Calculated properties

## α-NaFeO2-type KBiS₂
PBEsol on HSE06 bands + SOC results
orientation-averaged electron mobility at 300 K: 68.63 cm²/(V s)
mobility of electrons within the basal plane at T = 300 K: 92.61 cm²/(V s)
electron mobility μ_e in the c direction at 300 K: 20.68 cm²/(V s)

## tetragonal TlInTe2 (space group I4/mcm)
DFT-PBEsol results
remark: without LO-TO splitting
highest optical phonon frequency at Γ: 183 cm^-1

## AlSb, -3% uniaxial deformation along [110]
DFT-PBE results
energy relative to the unstrained structure: 6.836 meV/atom
applied uniaxial stress (σ > 0 for tension): -2.424 GPa

## RbN3 (space group P4/mmm), at 4 GPa
DFT (LDA) results
calculated minimum direct band gap: 3.616 eV

## OsC₂ (space group Pmmn)
DFT (r2SCAN) results
ρ: 10.60 g/cm³
average nearest-neighbor distance ⟨d_NN⟩: 1.604 Å
length of lattice vector a: 2.778 Å
lattice parameter b: 4.136 Å
c lattice constant: 5.840 Å
average of the 3 shortest interatomic distances from the C site: 1.824 Å

## AlB2-type YB₂, -1% uniaxial deformation along [112̄0]
PW91 results
N(E) within ~0.2 eV of E_F: 0.325 states/eV per atom
average Fermi velocity: 6.005 10⁵ m/s

## zinc-blende CdTe (space group F-43m), +1.5% biaxial strain in the (001) plane
PET-OMAD-S+D3(BJ) (machine-learned potential) results
volume per atom: 33.2 Å3/atom
experiment: unstrained CdTe (F-43m): volume = 34.01 Å³/atom (diffraction)

## AgAuI2 (space group I4/mcm)
DFT (r2SCAN) results
ρ: 8.235 g/cm³
average nearest-neighbor distance ⟨d_NN⟩: 2.978 Å
length of lattice vector a: 7.868 Å
c lattice constant: 7.279 Å
average of the 14 shortest interatomic distances from the Au site: 3.574 Å

## calcite-type CdCO₃
DFT-PBEsol results
calculated minimum direct band gap: 3.694 eV

## rock-salt ZrC (space group Fm-3m)
DFT-PBE results
N(E) within ~0.2 eV of E_F: 0.154 states/eV per atom
average Fermi velocity: 5.605 10⁵ m/s
Drude ħω_p (rms average over x, y and z): 3.128 eV
directionally averaged resistivity–mean free path product: 32.20 10⁻¹⁶ Ω m²

## InAlP2 (space group P-4m2), on the lattice of GaAlP2
DFT-PBEsol results
conduction-band effective mass: 0.33 m_0

## Li₂F (space group P3̄m1)
PET-MAD-S 1.6 (machine-learned potential) results
E_form: -2.03 eV atom⁻¹

## BaGaGeH (space group P3m1)
DFT-PBEsol results
remark: without LO-TO splitting
highest optical phonon frequency at Γ: 1161 cm^-1

## RuVN₂ (space group P6̄m2)
MACE-MPA-0 (machine-learned potential) results
volume per atom: 9.2 Å3/atom

## cuprite Cu₂O, pressure: 8 GPa
DFT (LDA) results
m_h* (harmonic average over directions): 0.311 m_0
experiment: Cu2O (Pn-3m) at ambient pressure: hole mass = 0.58 m_e (cyclotron resonance)

## L21 ScPd₂Ga
DFT-PBEsol results
volume per atom: 15.6 Å3/atom
experiment: volume = 15.97 Å³/atom (diffraction)